Simulation summary

DFT-HSE06 predicts that AsNSr2Zn in P2_1/m (on the lattice of Ba2ZnNAs) has a computed bandgap energy of 1.02 eV.
CHGNet 0.3.0 (machine-learned potential) predicts that Ta2Co3Cu in R-3m has a V/N of 12.8 Å³/atom.
DFT-r2SCAN gives AlMnSi in I4/mmm an E_form of -0.15 eV atom⁻¹.
DFT-PBEsol gives cubic hafnium(IV) nitride (+1.5% uniaxial strain along [110]) a lowest zone-centre optic mode frequency (negative when imaginary) of 96.02 1/cm.
r2SCAN+D3(BJ) gives K2MgGeO4 in I-4 (remark: without LO-TO splitting) a highest phonon wavenumber at q = 0 (without LO–TO splitting) of 797 1/cm.
DFT-PBEsol predicts that Mg2HgZnS4 in P3m1 has an E_form of -0.95 eV atom⁻¹.
AM05 gives Ti4Zn in I4/mmm (+1.2% biaxial strain in the (100) plane) an electronic density of states near the Fermi level (within about 0.2 eV) of 1.179 states/eV per atom, a strain energy of 2.682 meV atom⁻¹ and an average of the two in-plane principal stresses (tension taken as positive) of 2.305 GPa.
DFT-HSE06 gives CdGa2O4 (cadmium gallate) in Imma a theoretical density of 6.598 g/cm³, an average distance from each atom to its closest neighbor of 1.944 angstrom, a cell parameter a of 5.957 angstrom, a unit cell dimension b of 6.203 angstrom, a unit-cell edge length c of 8.605 angstrom and a mean Cd–neighbor distance (6 nearest neighbors) of 2.230 angstrom. As measured, CdGa2O4 (spinel, Fd-3m) has a density of 6.62 g/cm³ (X-ray density).
DFT-r2SCAN predicts that ScTaAu8 in P4/m has a V/N of 17.5 Å³/atom.
DFT-HSE06 predicts that AuCuMg4 in I422 has a V/N of 19.2 Å³/atom.
DFT-PBEsol gives ZnSe (zinc selenide) in P6_3mc (on the lattice of ZnS) a lowest zone-centre optic mode frequency (negative when imaginary) of 17.83 1/cm, a direction-averaged optical dielectric constant of 7.194, a directionally averaged long-wavelength refractive index of 2.682 and a birefringence (n_e − n_o) of 0.005. When unstrained ZnSe (F-43m) is measured, the electronic permittivity is 6.2 and the refractive index is 2.42 (infrared).
rev-vdW-DF2 gives As4In5P in I-4m2 (+2.4% biaxial strain in the (001) plane) a V/N of 29.0 Å³/atom.